DFT results

La₄IrZn₃ (P4/mmm) was studied in PET-OMat-S (machine-learned potential), where its bulk modulus equals 55 GPa.
V₂Pd₅Pt (I4/mmm) was studied in RPA@PBEsol (remark: doubtful: it includes the strain energy of another functional's geometry), where its E_form equals -0.36 eV atom⁻¹.
Within OFR2, Ta3Nb2 (R-3m) is found to have an E_form of 0.00 eV atom⁻¹.
Within mBJ, AuAlS₂ (I-42d) (remark: doubtful) is found to have a harmonic mean of the directional hole effective masses of 1.490 m₀.
Within PBEsol, MoFe₈ (I4/mmm) (same cell size and shape as MoCr₈) (remark: doubtful) is found to have an average DOS within approximately ±0.2 eV of the Fermi level of 0.711 states/eV per atom, an electron spin polarization in an energy window around EF of 15.46 % and a largest single-site spin moment (m_max) of 2.284 Bohr magnetons.
AlB2-type zirconium diboride was studied in HSE06, where its cell volume per atom equals 10.2 Å³ per atom. Experiment gives it a volume of 10.18 Å³/atom (diffraction).
Lu₃S₄ (C2/m) was studied in WC (remark: doubtful: it includes the strain energy of another functional's geometry), where its E_form equals -2.16 eV atom⁻¹.
MgCdS2 (P4/mmm) was studied in r2SCAN (remark: without LO-TO splitting), where its highest optical phonon frequency at Γ equals 280 cm⁻¹.
Within HSE06, BaInSnH (P3m1) is found to have a computed smallest valence-to-conduction band gap at the same k-point of 0.865 eV.
double perovskite Ba₂ScTaO₆ was studied in RS-DDH, where its computed band gap equals 5.21 eV. In experiments on it, the band gap is 4.66 eV (powder, diffuse reflectance).
Within sX-LDA, CsO₄I (I4₁/amd) is found to have a cell volume per atom of 19.8 Å³ per atom. When CsO4I (Pnma) is measured, the volume is 21.20 Å³/atom (diffraction).
YCoAl₂ (Cmcm) was studied in HSE06, where its cell volume per atom equals 17.5 Å³ per atom.
TiMoPtAl₃ (Amm2) was studied in HSE06, where its E_form equals -0.66 eV atom⁻¹.
RbBaSbCl₆ (P312) was studied in HSE06, where its computed band gap equals 4.45 eV.
TaMo₄N₅ (Amm2) was studied in PBEsol, where its room-temperature resistivity equals 36.8 uOhm cm.
KScTi2O6 (Imm2) was studied in PBEsol, where its E_form equals -3.00 eV atom⁻¹.
InCdGaF6 (P312) was studied in PBEsol, where its static dielectric constant equals 11.2.
Within HSE06, B20 RuGe (P2₁3) (-2% [001] uniaxial strain) (remark: doubtful) is found to have a computed band gap of 0.47 eV. In the lab, unstrained RuGe (B20 cubic, P213) shows a band gap of 0.15 eV (ceramic, electrical resistivity).
Within HSE06, LiScNiPb (F-43m) is found to have a computed band gap of 0.54 eV.
Within r2SCAN, Ba₂Mg₄Se₅S (C2) is found to have an E_form of -1.77 eV atom⁻¹.
Within r2SCAN, Sc₄InGaN₆ (C2/m) is found to have a computed band gap of 1.44 eV.
PbFCl-type lanthanum fluoride selenide was studied in LDA (remark: doubtful), where its static dielectric constant equals 16.9.
Sn3MgSe2Te2 (R3m) was studied in PET-OMat-S (machine-learned potential), where its bulk modulus equals 32 GPa.
PbGe₅C₂ (Pmm2) was studied in PBEsol, where its S-wave velocity of the polycrystalline material equals 2.950 km s⁻¹ and its Debye temperature ΘD from the average sound velocity equals 366.9 K.
Hf₃Zn₂In (P4/mmm) (uniaxial [001] strain of +1%, laterally clamped) was studied in r2SCAN, where its lowest zone-center optical phonon frequency (negative if imaginary) equals 62.06 cm⁻¹.
Within r2SCAN+D3(BJ)-ATM, C₂BrNO (P-1) is found to have an E_form of -0.03 eV atom⁻¹.
Within r2SCAN+D3(BJ)-ATM, BaZrP2O8 (P-3m1) is found to have an E_form of -3.09 eV atom⁻¹.
Within optB88-vdW, Pt5AlGa (P4/mmm) is found to have a cell volume per atom of 16.2 Å³ per atom.
Within r2SCAN, Ni₅In (P-62m) (remark: doubtful) is found to have a C44 of 57.09 GPa, a ν (Hill average) of 0.346, a longitudinal acoustic velocity (polycrystalline average) of 5.178 km s⁻¹, a S-wave velocity of the polycrystalline material of 2.514 km s⁻¹ and a Debye temperature ΘD from the average sound velocity of 367.5 K.
Within PBEsol, B19 MoRh (Pmma) (remark: without LO-TO splitting) is found to have a highest optical phonon frequency at Γ of 224 cm⁻¹.
Within HSE06, LiTi₂C (R3m) is found to have a cell volume per atom of 15.1 Å³ per atom.
LaFeMoC₂ (I-4m2) was studied in PBEsol, where its average DOS within approximately ±0.4 eV of the Fermi level equals 0.676 states/eV per atom, its highest Γ-point phonon frequency of the simulation cell equals 597.2 cm⁻¹ and its ΔE_mix vs. I4/mmm LaFe₂C₂ and I4/mmm LaMo₂C₂ equals 43.60 meV atom⁻¹.